INa in Fm-3m / r2SCAN / mean electronic relative permittivity: 3.161 / long-wavelength refractive index (mean over directions): 1.778 / birefringence (extraordinary less ordinary index): 0.000 [measured: electronic permittivity 3.01 (293 K), refractive index 1.73 (extrapolated to infinite wavelength)]
GeSeSn3Te3 in R3m / PBEsol / computed band gap: 0.00 eV
CuP2 in P21/c, (110) surface, 10.6 Å film / r2SCAN / mean distance to the nearest neighbour: 2.224 Å / distance between the film's outermost nuclei: 9.748 Å / shortest distance between two atoms: 2.195 Å
AlRu, (110) film, thickness of about 12 Å, with substitution of the outermost Al by Ti / rev-vdW-DF2 / density of states within about 0.2 eV of the Fermi level: 0.655 states/eV per atom
AlCdGa3O8Zn in R3m / PBEsol / mean electron mass: 0.24 electron masses
IrNiGaBi in Pmn21, (010) surface, 10.5 Å film / PBEsol / work function: 4.39 eV
ZrNi5 in F-43m, Co substituting for Ni (16-fold site), 1 in 20 / r2SCAN (remark: doubtful: it includes the strain energy of another functional's geometry) / substitution energy: -0.12 eV
MoN2Zr in P-6m2, (11-20) face, t_film = 7.5 Å / PBE / density of states within about 0.2 eV of the Fermi level: 0.718 states/eV per atom